DFT-r2SCAN gives rock-salt CaTe in Fm-3m a shear modulus of a randomly oriented polycrystal of 26.5 GPa, a Young's modulus of a randomly oriented polycrystal of 65.1 GPa, a ν$_{iso}$ of 0.229, a C11 of 90.4 GPa, a C12 of 14.9 GPa and a C13 of 14.9 GPa.
MS2 predicts that NbSe$_{3}$ in P2$_{1}$/m, #11 has a magnetic moment of 0.00 Bohr magnetons per atom.
DFT-r2SCAN predicts that c-Zr3N4 in I-43d has an atomization energy per atom of 6.91 eV/atom.
DFT-HSE06 gives rocksalt BaSe in Fm-3m, #225 a zone-centre transverse optical phonon frequency of 105 cm^-1. In the lab, BaSe (Fm-3m) shows a zone-centre TO phonon of 100 cm⁻¹.
DFT-PBE predicts that thenardite (Na$_{2}$SO$_{4}$) has a static ε$_{r}$ of 6.1. In experiments on it, the static permittivity is 7.9 (298 K).
PBE+U gives CrP$_{4}$ in C2/c, #15 a computed energy band gap of 0.57 eV.
B3LYP gives α-TeO2 in P41212 an optical permittivity ε$_{opt}$ of 4.42. As measured, it has an electronic permittivity of 5.38 (alpha, tetragonal paratellurite, single crystal, along c, 300 K, FT-IR reflectance).
MS2 gives YGa in Cmcm an atomic volume of 23.6 Å³ per atom. In experiments on it, the volume is 23.79 Å³/atom (diffraction).
optB86b-vdW predicts that Ni$_{2}$TiAl in Fm-3m, #225 has a magnetic moment of 0.00 Bohr magnetons per atom.
DFT-PBEsol gives chalcopyrite ZnSnAs$_{2}$ an E$_{f}$ of -0.15 eV/atom. In the lab, ZnSnAs2 (I-42d) shows a formation enthalpy of -58.6 kJ/mol, or -0.152 eV/atom.
DFT-PBEsol gives zincblende CuCl in F-43m, #216 an E$_{f}$ of -0.41 eV/atom. When it is measured, the formation enthalpy is -137.2 kJ/mol (nantokite, 298 K).
rVV10 predicts that post-perovskite CaPtO$_{3}$ has an atomic volume of 11.9 Å³ per atom. In experiments on CaPtO3 (Cmcm), the volume is 11.40 Å³/atom (diffraction).
r2SCAN+rVV10 gives ZrSiS in P4/nmm, #129 a shear modulus of a randomly oriented polycrystal of 97.5 GPa, a Young's modulus of a randomly oriented polycrystal of 237 GPa, a ν$_{iso}$ of 0.213, a C11 of 278 GPa, a C12 of 74.7 GPa and a C13 of 81.7 GPa.
SCAN gives MAX-phase Ti$_{2}$AlN an E$_{f}$ of -1.31 eV/atom.
DFT-r2SCAN gives calomel (HgCl) (remark: without LO-TO splitting) a top zone-centre optical mode of 270 cm^-1. In the lab, it shows a highest zone-centre phonon of 270 cm⁻¹ (A1g symmetric Hg-Cl stretch, Raman).
PBE+D3 gives chalcopyrite CuGaTe$_{2}$ an E$_{f}$ of -0.20 eV/atom. When CuGaTe2 (I-42d) is measured, the formation enthalpy is -168.2 kJ/mol.